DFT results

HfO2 (space group P42/nmc)
functional: HSE06@PBE
calculated lowest direct bandgap: 6.481 eV
observed: HfO2 (monoclinic, P21/c): smallest direct gap = 5.61 eV (powder, 300 K, diffuse reflectance)

low cristobalite (silica), (001) face, 7.1 Å thick film
functional: PBE
calculated lowest direct bandgap: 3.608 eV
observed: bulk SiO2 (P42/mnm): optical gap = 8.75 eV (single crystal, 290 K, optical absorption threshold)

GeSi2N4 (space group P21/m)
functional: HSE06@PBE
calculated lowest direct bandgap: 5.238 eV

Ge2STe (space group Cm), (010) surface, 4.0 Å film
functional: PBE0@PBE
calculated lowest direct bandgap: 2.200 eV

α-cristobalite germanium dioxide(001) surface, 7.3 Å thick film
functional: HSE06@PBE
calculated lowest direct bandgap: 3.719 eV
observed: bulk GeO2 (rutile, P42/mnm): band gap = 4.68 eV

chalcopyrite copper indium diselenide(110) surface, 8.2 Å thick film
functional: HSE06
calculated lowest direct bandgap: 1.579 eV
observed: bulk CuInSe2 (chalcopyrite, I-42d): band gap = 1.0 eV (298 K)

AlGa<sub>2</sub>As<sub>2</sub>Sb(100) surface (space group No. 31), 4.1 Å thick film
functional: LDA
calculated lowest direct bandgap: 1.565 eV

B3As2Sb (space group P3m1)
functional: HSEsol
calculated lowest direct bandgap: 2.282 eV

AlGaN<sub>2</sub>(100) surface (space group No. 31), 7.9 Å thick film
functional: LDA
calculated lowest direct bandgap: 2.234 eV

yellow thallium iodide, two-dimensional (2D) nanosheet, layer count 4
functional: HSE06@PBE
calculated lowest direct bandgap: 2.688 eV
observed: bulk TlI (Cmcm): band gap = 2.8 eV

SnPb3O4 (space group I4mm)
functional: PBE0@PBE
calculated lowest direct bandgap: 3.300 eV

Lu<sub>2</sub>Si<sub>3</sub>N<sub>4</sub>O<sub>3</sub> (space group No. 113)
functional: HSE06@PBE
calculated lowest direct bandgap: 4.638 eV

GaInSSe (space group No. 160), two-dimensional (2D) nanosheet, 1-layer-thick film
functional: HSE06@PBE
calculated lowest direct bandgap: 2.794 eV

W<sub>2</sub>S<sub>3</sub>Se (space group No. 8)
functional: HSE06@PBE
calculated lowest direct bandgap: 2.005 eV

MgZn3O4 (space group R-3m), (11-20) surface, 4.6 Å film
functional: HSE03
remark: doubtful: the step to a band edge, which was taken from another method's bands, may not hold here
calculated lowest direct bandgap: 0.688 eV
observed: MgZn3O4 (alloy, P63mc): band gap = 3.83 eV (film, optical absorption)

β-NaFeO2-type magnesium silicon nitride(010) surface, 16.2 Å thick film
functional: PBE
calculated lowest direct bandgap: 3.208 eV
observed: MgSiN2 (Pna21): smallest direct gap = 6.35 eV (film, optical transmittance)

wurtzite GaAs (space group P63mc), (10-10) surface, 13.8 Å film
functional: PBE
calculated lowest direct bandgap: 0.826 eV
observed: bulk GaAs (F-43m): band gap = 1.4 eV (300 K)

BaCd2P2 (space group P-3m1), (11-20) surface, 6.7 Å film
functional: HSE06@PBE
calculated lowest direct bandgap: 1.119 eV
observed: bulk BaCd2P2 (P-3m1): band gap = 1.46 eV (powder, photoluminescence)

HfMgN<sub>2</sub>(110) surface (space group No. 122), 5.1 Å thick film
functional: HSE06@PBE
calculated lowest direct bandgap: 2.260 eV

MgSiP<sub>2</sub> (magnesium silicon phosphide) (space group No. 33), (010) face, 4.0 Å thick film
functional: PBEsol
calculated lowest direct bandgap: 1.663 eV
observed: bulk MgSiP2 (chalcopyrite, I-42d): band gap = 2.34 eV (UV-vis-NIR transmittance)

InN (indium nitride), (10-10) face, 12.4 Å thick film
functional: HSE06
calculated lowest direct bandgap: 0.849 eV
observed: bulk InN (P63mc): band gap = 0.67 eV

HfZrO<sub>4</sub> (HZO) (space group No. 4), (001) face, 15.6 Å thick film
functional: HSE06@PBE
calculated lowest direct bandgap: 4.450 eV

Hf<sub>2</sub>LaKO<sub>6</sub>(100) surface (space group No. 44), 11.7 Å thick film
functional: HSEsol
calculated lowest direct bandgap: 5.322 eV

ceria (CeO<sub>2</sub>)
functional: PBE
calculated lowest direct bandgap: 1.939 eV
observed: smallest direct gap = 3.27 eV (cubic fluorite, powder, UV-vis absorption)